Simulation summary

Ni3Cr4NbO12 in R3 by r2SCAN+U => volume 10 Å³/atom
triclinic CoCuAsO$_5$ in P-1 by r2SCAN+U+rVV10 => volume 10 Å³/atom
HfNbSi2 in P21/c by r2SCAN meta-GGA => volume 16 Å³/atom
monoclinic ReK$_2$Cl$_2$F$_4$ in C2/m by r2SCAN meta-GGA => volume 19 Å³/atom
monoclinic GaZnCuS$_3$ in P2$_1$ by r2SCAN meta-GGA => volume 19 Å³/atom
triclinic Au$_2$CuGeP$_2$ in P-1 by r2SCAN+rVV10 => volume 18 Å³/atom
Al2N in P63/mmc by r2SCAN meta-GGA => volume 11 Å³/atom
monoclinic LiAl$_2$SiB$_6$O$_{16}$H$_3$ in Cm by r2SCAN meta-GGA => volume 7 Å³/atom
orthorhombic MoFeCsO$_5$ in Pnna by r2SCAN meta-GGA => volume 22 Å³/atom
cubic TcMg$_6$O$_8$ in Fm-3m by r2SCAN meta-GGA => volume 10 Å³/atom
monoclinic MnLiO$_2$ in C2/c by r2SCAN+U => volume 9 Å³/atom; vs measured: MnLiO2 (Pmmn): volume 9.23 Å³/atom (diffraction)
triclinic ZrInSbO$_6$ in P-1 by r2SCAN+rVV10 => volume 12 Å³/atom
BiZn2FeO5 in P63/mmc by r2SCAN+U => volume 13 Å³/atom
orthorhombic Y$_2$Te$_2$S in Cmcm by r2SCAN+rVV10 => volume 28 Å³/atom
rhombohedral NbScNi$_2$O$_6$ in R3 by r2SCAN+U => volume 11 Å³/atom
hexagonal Ti$_2$MgSe$_3$ in P6$_3$/mmc by r2SCAN meta-GGA => volume 20 Å³/atom